Calculated properties

## tetragonal Cd4SSeTe2 [P-42m]
LDA results
formation energy: -0.46 eV/atom

## WC-type NbN, external pressure of 12 GPa
r²SCAN results
lowest optical phonon at the zone centre (negative if imaginary): 549.9 cm⁻¹

## Na2HCl [R-3m], +1% biaxial strain in the (10-10) plane
PBEsol results
theoretical smallest direct gap: 3.968 eV

## orthorhombic FeS2, -1.5% (001) biaxial strain
r²SCAN results
hole mass (harmonic mean over directions): 0.822 m_e
energy relative to the unstrained cell: 7.831 meV/atom
mean in-plane stress, positive in tension: -5.977 GPa

## AgBr [F-43m], +1.5% biaxial strain in the (001) plane, other dimensions held
PBE results
remark: doubtful
static dielectric constant: 8.1
measured: unstrained AgBr (Fm-3m): static permittivity 12.5 (298 K)

## beta-Fe2PO5, +2% (001) biaxial strain
PBEsol results
strain normal to the (001) plane: -2.308 %

## tetragonal MnCo7 [P4/mmm], -2% (110) biaxial strain
MEAM (force field) results
energy relative to the unstrained cell: 10.38 meV/atom
mean in-plane stress, positive in tension: -7.766 GPa

## trigonal In3Al2GaO9 [P-3m1]
PBE results
formation energy: -1.59 eV/atom

## alpha-Tl
LDA results
lowest optical phonon at the zone centre (negative if imaginary): 33.54 cm⁻¹

## trigonal In4TeSeS2 [P3m1]
PET-MAD-S 1.6+D3(BJ) (machine-learned potential) results
formation energy: -0.63 eV/atom

## rhombohedral ordered Ge0.25Si0.75O2 [R3m]
PBEsol results
theoretical smallest direct gap: 4.763 eV

## rhombohedral CoNiGe2Si2 [R-3m]
PBEsol results
volume: 13.7 Å³/atom

## anduoite (RuAs2)
LDA results
volume: 16.6 Å³/atom
measured: volume 16.61 Å³/atom (diffraction)

## Ba2Sc4ZrTiO12 [Pm]
HSE03 results
theoretical band gap: 3.88 eV

## orthorhombic Hf3CN2 [Immm]
LAK results
remark: doubtful: it includes the strain energy of another functional's geometry
formation energy: -1.64 eV/atom

## MnFeNi6 [P4/mmm]
PBE results
density of states within about 0.2 eV of the Fermi level: 0.736 states/eV per atom
spin polarisation near the Fermi level: -32.47 %
largest spin moment on one atom: 3.146 μB